EAM (force field) run on PdPtCoFe (space group Pmmm, No. 47) finished: average volume per atom = 13 Å^3/atom
MACE-MPA-0 (machine-learned potential) run on AlNi4Zr5 (space group P4/m, No. 83), -1.6% uniaxial strain along [110] finished: average volume per atom = 17 Å^3/atom
MACE-MPA-0 (machine-learned potential) run on orthorhombic uranium finished: average volume per atom = 20 Å^3/atom; vs measured: volume = 20.75 Å³/atom (diffraction)
PET-MAD-S 1.6 (machine-learned potential) run on In5N3PAs (space group R3m) finished: average volume per atom = 20 Å^3/atom
EAM (force field) run on AlAgNiTi (space group F-43m, No. 216) finished: average volume per atom = 16 Å^3/atom
PBEsol run on lutetium fluoride (space group P6_3/mmc, No. 194) finished: average volume per atom = 11 Å^3/atom
PET-MAD-S 1.6+D3(BJ) (machine-learned potential) run on C12H6N2O2S2 (space group P21/c) finished: average volume per atom = 11 Å^3/atom; vs measured: volume = 11.47 Å³/atom (171 K, diffraction)
LDA run on AgCu2BiSe4 (space group I-42m) finished: average volume per atom = 24 Å^3/atom
MACE-MPA-0 (machine-learned potential) run on MnRuLaSi2 (space group C2, No. 5) finished: average volume per atom = 18 Å^3/atom
MACE-MPA-0 (machine-learned potential) run on CuNi2 (space group P2/m, No. 10) finished: average volume per atom = 11 Å^3/atom
HSE06 run on AlNdSi2 (space group P-3m1, No. 164), +0.8% biaxial strain in the (0001) plane finished: average volume per atom = 21 Å^3/atom
r2SCAN+D3(BJ) run on CBrN (space group P4/nmm, No. 129) finished: average volume per atom = 23 Å^3/atom
PBEsol run on GaRh2YSi (space group P4/nmm, No. 129) finished: average volume per atom = 17 Å^3/atom
PBEsol run on CdNa4As2 (space group R-3m, No. 166), +2.4% biaxial strain in the (0001) plane finished: average volume per atom = 29 Å^3/atom
r2SCAN run on Ca2PtRhSi2 (space group P21/m), +0.75% biaxial strain in the (001) plane finished: average volume per atom = 20 Å^3/atom
r2SCAN+rVV10 run on CS2 (space group Cmce), at 1.5 GPa finished: average volume per atom = 22 Å^3/atom
r2SCAN run on TaYN2O (space group P4mm, No. 99), at 10 GPa finished: average volume per atom = 13 Å^3/atom
PET-OMat-S (machine-learned potential) run on Hf3Mn2Si4 (space group C2/m, No. 12) finished: average volume per atom = 15 Å^3/atom
r2SCAN+D3(BJ) run on TiW2S2Se4 (space group P3m1, No. 156), -2.4% uniaxial strain along [11-20] finished: average volume per atom = 20 Å^3/atom
PET-MAD-S 1.6 (machine-learned potential) run on HgPbS2 (space group I-42d, No. 122) finished: average volume per atom = 27 Å^3/atom
SevenNet-0 (machine-learned potential) run on Bi4Sc5S (space group I4/mmm, No. 139) finished: average volume per atom = 26 Å^3/atom
HSE06+D3 run on Bi5SbS4Te5 (space group P3m1), +1% biaxial strain in the (0001) plane finished: average volume per atom = 31 Å^3/atom
HSE06 run on Hf2Zr2S7Se (space group Cm, No. 8) finished: average volume per atom = 24 Å^3/atom
PBEsol run on NbTaCoSb3 (space group I2_12_12_1, No. 24) finished: average volume per atom = 19 Å^3/atom